{"compound": "ordered InAs0.5P0.5", "space_group": "P-4m2, #115", "method": "r2SCAN+rVV10", "volume [Å³ per atom]": 26.8}
{"compound": "PdAsS", "space_group": "P2_13, #198", "experimental value": "volume 17.56 Å³/atom (diffraction)", "method": "r²SCAN", "volume [Å³ per atom]": 17.9}
{"compound": "AgGaSiSe4", "space_group": "I-4", "method": "r2SCAN+rVV10", "volume [Å³ per atom]": 24.2}
{"compound": "CuLa4LiO8", "space_group": "Cmmm, #65", "experimental value": "volume 12.96 Å³/atom (diffraction)", "method": "r²SCAN", "volume [Å³ per atom]": 13.1}
{"compound": "BiAsSe3", "space_group": "P2_1/m, #11", "method": "r2SCAN+rVV10", "volume [Å³ per atom]": 26.7}
{"compound": "CdMg2SeS2", "space_group": "Cmc2_1, #36", "method": "r2SCAN+rVV10", "volume [Å³ per atom]": 24.4}
{"compound": "Ta2O5 (tantalum pentoxide)", "space_group": "Pmma, #51", "experimental value": "Ta2O5 (Pmmm): volume 12.73 Å³/atom (diffraction)", "method": "r²SCAN", "volume [Å³ per atom]": 12.4}
{"compound": "LaMgCuP2", "space_group": "P3m1", "method": "r²SCAN", "volume [Å³ per atom]": 20.6}
{"compound": "Ruddlesden–Popper TiPrNaO4", "method": "r²SCAN", "volume [Å³ per atom]": 13.0}
{"compound": "tolbachite (copper(II) chloride)", "experimental value": "volume 21.92 Å³/atom (diffraction)", "method": "r2SCAN+rVV10", "volume [Å³ per atom]": 21.2}
{"compound": "Ga3Co", "space_group": "P4_2/mnm, #136", "experimental value": "volume 15.33 Å³/atom (diffraction)", "method": "r²SCAN", "volume [Å³ per atom]": 15.3}
{"compound": "ordered CuIn0.5Ga0.5Se2", "space_group": "I-42m, #121", "method": "r²SCAN", "volume [Å³ per atom]": 23.1}
{"compound": "MgTa2O6 (magnesium tantalate)", "space_group": "Pmn2_1, #31", "experimental value": "MgTa2O6 (P42/mnm): volume 11.38 Å³/atom (diffraction)", "method": "r²SCAN", "volume [Å³ per atom]": 11.8}
{"compound": "Ba4SrS5", "space_group": "Immm", "method": "r2SCAN+rVV10", "volume [Å³ per atom]": 31.6}
{"compound": "ordered Mg0.5Zn0.5Se", "space_group": "P3m1, #156", "method": "r2SCAN+rVV10", "volume [Å³ per atom]": 24.2}
{"compound": "ordered In0.5GaAl0.5O3", "space_group": "C2/c, #15", "method": "r²SCAN", "volume [Å³ per atom]": 11.0}
{"compound": "Ba6Y2W3O18", "space_group": "R-3m", "method": "r²SCAN", "volume [Å³ per atom]": 14.8}
{"compound": "AgSrF4", "space_group": "I4/mcm, #140", "method": "r²SCAN", "volume [Å³ per atom]": 15.4}
{"compound": "Zn2Cu2Sr3As4", "space_group": "P-3m1, #164", "method": "r²SCAN", "volume [Å³ per atom]": 22.3}
{"compound": "Cu2CoCrO4", "space_group": "P-3m1", "method": "r2SCAN+U", "volume [Å³ per atom]": 10.3}
{"compound": "CaBaSbF7", "space_group": "P2_1/c, #14", "method": "r²SCAN", "volume [Å³ per atom]": 15.8}
{"compound": "GeTeSe", "space_group": "Immm, #71", "method": "r2SCAN+rVV10", "volume [Å³ per atom]": 30.0}
{"compound": "Ni2Li3SbO6", "space_group": "C2/m, #12", "experimental value": "volume 9.40 Å³/atom (298 K, diffraction)", "method": "r2SCAN+U", "volume [Å³ per atom]": 9.3}
{"compound": "HfSc4N4", "space_group": "R-3m, #166", "method": "r²SCAN", "volume [Å³ per atom]": 12.9}